Simulation summary

Calculations on H2CdSiO4 [Pm, monoclinic] with PBEsol yield a volume of 8.2 Å³/atom. Calculations on HfTa4C2N3 [R3m, rhombohedral] (at 8 GPa) with PBEsol yield a lattice constant a of 3.112 Å, a lattice constant c of 38.10 Å, a density of 15.10 g/cm³, a mean distance to the nearest neighbour of 2.180 Å and a mean distance from the Ta site to its 6 nearest neighbours of 2.192 Å. Calculations on NaFeSn3O8 [Cm, monoclinic] with PBE+U yield a volume of 13.8 Å³/atom. Calculations on 2H β-GaSe (started as P63/mmc) with LDA yield an energy relative to the R3m structure of 0.71 meV/atom. Calculations on YAgOSe [R3m] (at 16 GPa) with PBEsol yield a calculated smallest direct gap of 1.164 eV. With RPBE, we obtain for Al4TaC4 [P-3m1, trigonal] a calculated band gap of 0.00 eV. Calculations on CrFeP2O8 [P2_1/m, monoclinic] with PBE+U yield a formation energy of -2.45 eV/atom. With MACE-MPA-0 (machine-learned potential), we obtain for MnFe2Co2 [Fmmm, orthorhombic] (+2.25% biaxial strain in the (001) plane) (remark: doubtful: it relaxed to a cell whose proportions differ from the given one's by over 8%) an energy relative to the unstrained cell of 8.036 meV/atom and a mean in-plane stress, positive in tension of 4.797 GPa. With LDA, we obtain for Al2AsSb [P3m1] (+2% uniaxial strain along [1-100], other dimensions held) a mean distance to the nearest neighbour of 2.528 Å, a shortest distance from As to its first shell of neighbours of 2.467 Å and a longest distance from As to its first shell of neighbours of 2.542 Å. Calculations on MgMnTi2O6 [R3, rhombohedral] with PBE yield a volume of 10.7 Å³/atom. Calculations on Ti3PtS8 [R-3m] with PET-MAD-S 1.6 (machine-learned potential) yield a lowest optical phonon at the zone centre (negative if imaginary) of -55.81 cm⁻¹. Calculations on CuCl2 [P4/mmm, tetragonal] with SevenNet-0 (machine-learned potential) (remark: doubtful: it includes the strain energy of another functional's geometry) yield a formation energy of -0.38 eV/atom. In experiments on CuCl2 (C2/m), the formation enthalpy is -220 kJ/mol (298 K). With EAM (force field), we obtain for TiAl2 [Cmmm, orthorhombic] (+5.4% shear strain between [010] and [100]) an energy relative to the unstrained cell of 12.22 meV/atom and a shear stress of 4.327 GPa. Calculations on MgCdHgTe3 [P3m1, trigonal] with PBEsol+D3(BJ) yield a volume of 32.8 Å³/atom. With GW (G₀W₀@PBE), we obtain for ScGaAl2N4 [P3m1] (-1.5% biaxial strain in the (0001) plane) a calculated smallest direct gap of 4.396 eV. Calculations on Zr3HfO8 [P-4m2] (-2% biaxial strain in the (001) plane) with HSE06@PBE yield a calculated smallest direct gap of 6.348 eV. Calculations on BAl7N8 [Cm, monoclinic] with PBEsol yield a volume of 9.9 Å³/atom. With SevenNet-0 (machine-learned potential), we obtain for Ta2CN [P-6m2] (+2.4% uniaxial strain along [0001], other dimensions held) an energy relative to the unstrained cell of 11.78 meV/atom and a uniaxial stress, positive in tension of 13.47 GPa. With rVV10, we obtain for SnReTe4 [P-6m2] (at 3 GPa) a magnetic moment of 0.03 μB/atom. Calculations on CoNiSn2 [Pmm2, orthorhombic] (+2.4% uniaxial strain along [100]) with MACE-MPA-0 (machine-learned potential) (remark: doubtful: it relaxed to a cell whose proportions differ from the given one's by over 8%) yield an energy relative to the unstrained cell of 0.677 meV/atom and a uniaxial stress, positive in tension of 0.568 GPa. Calculations on a sheet of TiF3 (-2% biaxial strain in its plane) with HSEsol yield a largest spin moment on one atom of 0.928 μB. With LDA, we obtain for AuO2 [Cmcm, orthorhombic] (+3% biaxial strain in the (001) plane, other dimensions held) a density of states within about 0.2 eV of the Fermi level of 0.772 states/eV per atom. With PBEsol, we obtain for SrHfB4C4 [P4/m] a density of states within about 0.2 eV of the Fermi level of 0.088 states/eV per atom. With AM05, we obtain for CSi2O6 [C222, orthorhombic] a calculated band gap of 5.85 eV. With PBEsol, we obtain for tetragonal BaTiO3 [P4mm] a density of 6.119 g/cm³, a mean distance to the nearest neighbour of 2.083 Å, a lattice constant a of 3.955 Å, a lattice constant c of 4.045 Å and a mean distance from the Ba site to its 12 nearest neighbours of 2.819 Å. When it is measured, the density is 6000 kg/m³ (tetragonal) and a = 3.992, c = 4.027 Å (powder, 295 K, XRD peak positions). With PBEsol, we obtain for Rh3Pb2S2 [R-3m] (-2% biaxial strain in the (0001) plane) a lattice constant a of 5.599 Å, a lattice constant c of 14.01 Å, a density of 10.31 g/cm³, a mean distance to the nearest neighbour of 2.459 Å, a shortest distance from Rh to its first shell of neighbours of 2.314 Å and a longest distance from Rh to its first shell of neighbours of 2.314 Å. As measured, unstrained Rh3Pb2S2 (R-3m) has a = 5.696 Å (293 K, X-ray diffraction). As measured, unstrained Rh3Pb2S2 (rhombohedral, R-3m) has a density of 10.01 g/cm³ (directly measured). Calculations on HfFe6Ge6-type LuMn6Sn6 (spins alternating (0001) planes) with PBE yield a magnetic moment of 0.00 μB/atom. Calculations on Mg2ZnO3 [P6_3mc, hexagonal] with MACE-MPA-0 (machine-learned potential) yield a formation energy of -2.37 eV/atom. With B3LYP, we obtain for K5CuS3 [P-62m, hexagonal] (on the lattice of K5NaS3) a calculated band gap of 2.00 eV. With PBEsol, we obtain for zinc-blende ZnS an electron effective mass of 0.17 m_e. In the lab, it shows an electron mass of 0.34 m_e (zincblende, average mass at zone centre). With GFN1-xTB (tight binding), we obtain for SnSi11 [P-4m2, tetragonal] (+1% biaxial strain in the (001) plane) (remark: without LO-TO splitting) a highest zone-center phonon of 451 cm-1. With PBEsol, we obtain for ordered MgS0.5Te0.5 [P3m1, trigonal] (-2% biaxial strain in the (11-20) plane) a lowest optical phonon at the zone centre (negative if imaginary) of 57.93 cm⁻¹.